Computed values

We ran r2SCAN-L on SnInAu2 (Pmmn) (input structure: Pmmn, No. 59) and found that its computed band gap is 0.00 eV. When CdFeHf2 (P4/mmm) is calculated with PET-OMat-S (machine-learned potential), the lowest optical phonon at the zone centre (negative if imaginary) is 63.52 cm⁻¹. We ran DFT (PBEsol) on Ru2La2MgLiSi4 (C222) and found that its formation energy is -0.56 eV per atom. We ran r2SCAN meta-GGA on germanium carbide (R3m) (lattice parameters set to SiC values) and found that its mean distance to the nearest neighbour is 1.885 Å and its mean distance from the Ge site to its 4 nearest neighbours is 1.886 Å. When Ag3AsSe3 (R3c) is calculated with DFT (PBEsol), the computed band gap is 0.41 eV. In experiments on unstrained SnGa4S7 (monoclinic, Pc), the band gap is 3.1 eV. When SnGa4S7 (Pc) (+2% biaxial strain in the (001) plane, other dimensions held) is calculated with HSE06 hybrid DFT, the computed band gap is 3.05 eV. When Fe2Co3Ga (Cmmm) is calculated with PET-OMat-S (machine-learned potential), the bulk modulus is 176 GPa. Experiment gives InGaO3 (P63/mmc) a volume of 11.42 Å³/atom (diffraction). When InGaO3 (R3m) is calculated with MACE-MPA-0 (machine-learned potential) (remark: doubtful: it relaxed to a cell whose proportions differ from the given one's by over 8%), the volume is 12.9 Å³ per atom. When CuBS2 (P21) (+1.5% strain along [001], no Poisson relaxation) is calculated with v2-sregTM (remark: doubtful), the hole mass (harmonic mean over directions) is 1.794 m_e. When C7H8O2Te (P-1) is calculated with HSE06+D3, the mean electron effective mass is 2.44 electron masses. When Fe2Na6O5 (Cm) is calculated with SOGGA, the net magnetic moment is 0.00 μB per atom. In the lab, CrN (Fm-3m) shows a volume of 8.92 Å³/atom (diffraction). We ran MACE-MPA-0 (machine-learned potential) on CrN (I4/mmm) and found that its volume is 8.7 Å³ per atom.